Simulation summary

## TiNbS$_4$ [Cmmm], Cl dopant on a S site (Cl$_{S}$) (next to 2 Nb and 1 Ti), 1 in every 16 substituted
r2SCAN meta-GGA results
substitution energy E$_{sub}$: -0.9 eV

## Ge$_2$NBr [Pmn2$_1$], two-dimensional structure, layer number N = 1
DFT-LDA results
valence band maximum below the vacuum level: 5.8 eV

## FeBiI [Pmn21], (100) surface, 9.3 Å film
PET-OMat-S (machine-learned potential) results
surface formation energy: 0.5 J/m2

## SnSi$_5$ [P3m1]
PET-OMat-S (machine-learned potential) results
formation energy per atom: 0.1 eV per atom

## MnCoAl$_2$(110) [P4/mmm], 4.0 Å slab
SevenNet-l3i5 (machine-learned potential) results
surface formation energy: 1.9 J/m2

## fluorite-type LuH2 [Fm-3m], neutral C interstitial, 24-atom cell, H-rich
r2SCAN meta-GGA results
defect formation enthalpy ΔH$_f$: 1.4 eV

## 2H-WTe2 [P63/mmc], sheet, 2 layers
HSE06 hybrid DFT results
computed VBM–CBM gap: 1.5 eV
expt.: WTe2 (Pmn21): band gap = 0.07 eV (nanostructure, 1 layer, micro-focus laser ARPES at 30-40 K)

## Mo$_2$SiGe, (100) thin film, thickness ~10 Å, W replacing the outermost Mo atoms
r2SCAN meta-GGA results
average DOS within approximately ±0.2 eV of the Fermi level: 0.648 states/eV per atom

## ZrGe$_2$Si$_3$N$_8$ [R-3m]
PET-OMat-S (machine-learned potential) results
Debye temperature Θ$_D$ from the average sound velocity: 855.7 K

## PbCl$_2$ [Fm-3m], neutral missing Cl atom (v$_{Cl}$), supercell of 24 atoms, under chlorine-rich conditions
MACE-MPA-0 (machine-learned potential) results
defect formation enthalpy ΔH$_f$: 2.6 eV

## Li3TlTe2Se [P4/mmm]
DFT (PBEsol) results
average DOS within approximately ±0.4 eV of the Fermi level: 0.330 states/eV per atom

## Ta$_3$Fe [Fm-3m]
DFT (PBEsol) results
volume: 16 A^3/atom

## HfZrAl$_6$ [I4mm], Sc dopant on a Hf site (Sc$_{Hf}$), 20% Sc-doped
DFT (PBEsol) results
lattice constant a: 3.982 angstrom
c lattice constant: 17.12 angstrom
mean distance between the dopant and its 12 nearest neighbours: 2.883 angstrom
volume change per atom: 0.199 %

## In$_2$AlNAs$_2$(100) [Imm2], 7.7 Å slab
DFT (PBE) results
mean NN distance: 2.290 angstrom
separation of the film's two opposite outermost atomic planes: 6.486 angstrom
shortest interatomic contact: 1.852 angstrom

## WS3 [Pm-3m]
r2SCAN meta-GGA results
volume: 25 A^3/atom

## HgIn$_2$(100) [I4/mmm], 5.1 Å slab
PET-MAD-S 1.6 (machine-learned potential) results
surface formation energy: 0.5 J/m2

## corundum-type Ga$_2$O$_3$
DFT (PBE) results
computed largest gap near E$_F$: 2.750 eV
computed HOMO-LUMO energy gap ΔE$_{HL}$: 2.750 eV
expt.: band gap = 5.1 eV (α, corundum)

## WMoSe2Te2 [P3m1], V substituting for W, 1 in 4
r²SCAN+D3(BJ) results
lattice constant a: 3.429 angstrom
c lattice constant: 13.43 angstrom
mean distance between the dopant and its 6 nearest neighbours: 2.582 angstrom
volume change per atom: -0.545 %

## Zn$_2$SeTe [P3m1]
WC results
volume: 25 A^3/atom

## Nb$_2$O$_5$ [P2$_1$/m], two-dimensional structure, layer number N = 1
PBE+D3(BJ) results
cleavage energy: 0.5 J/m2

## TiAlAs(010) [Fdd2], 4.4 Å slab
DFT (PBE) results
computed VBM–CBM gap: 0.0 eV

## TaW$_2$N$_3$ [P-6m2], neutral missing N atom (v$_{N}$) (next to 3 Ta and 3 W), simulation box of 24 atoms
DFT (PBE) results
average DOS within approximately ±0.4 eV of the Fermi level: 0.391 states/eV per atom

## PdNiSi$_2$(100) [Pmn2$_1$], 5.1 Å slab
DFT (PBEsol) results
average DOS within approximately ±0.2 eV of the Fermi level: 0.387 states/eV per atom

## BaSrGa$_3$Al(11-20) [P3m1], 8.8 Å slab
DFT (PBEsol) results
surface formation energy: 0.9 J/m2

## NiFe, (110) thin film, film thickness ~9 Å, {100}-oriented with respect to the parent cubic axes
DFT (PBEsol) results
magnetization M: 1.7 μB per atom

## CuZnS$_2$ [P-4m2]
DFT (PBE) results
lattice constant a: 3.738 angstrom
c lattice constant: 5.446 angstrom

## PtAs(11-20) [P6$_3$/mmc], 5.8 Å slab
DFT (PBE) results
electron work function: 5.0 eV

## Sn3Ge2SiN8 [Pm], neutral Sn interstitial, 28-atom cell, from the pure elements
PET-OMat-S (machine-learned potential) results
defect formation enthalpy ΔH$_f$: 2.2 eV

## NbTaTi$_2$O$_8$ [C2/m]
MACE-MPA-0 (machine-learned potential) results
G$_{VRH}$: 78.54 GPa
Young's modulus (Voigt–Reuss–Hill average): 207.8 GPa
highest zone-center phonon frequency of the computed cell: 610.7 cm-1
VRH Poisson's ratio: 0.323
longitudinal wave velocity of the polycrystalline aggregate: 7.080 km/s
transverse elastic wave velocity in the polycrystal: 3.619 km/s

## Ta$_2$Nb$_3$N$_5$ [P-6m2], neutral missing N atom (v$_{N}$) (site 3 of 3), simulation box of 40 atoms
DFT (PBE) results
average DOS within approximately ±0.4 eV of the Fermi level: 0.218 states/eV per atom

## rock-salt NbC(001), 6.7 Å slab
DFT (PBEsol) results
mean NN distance: 2.153 angstrom
separation of the film's two opposite outermost atomic planes: 4.578 angstrom
shortest interatomic contact: 2.076 angstrom

## LuGaAl$_6$O$_{12}$ [R3]
MACE-MPA-0 (machine-learned potential) results
bulk modulus K: 209 GPa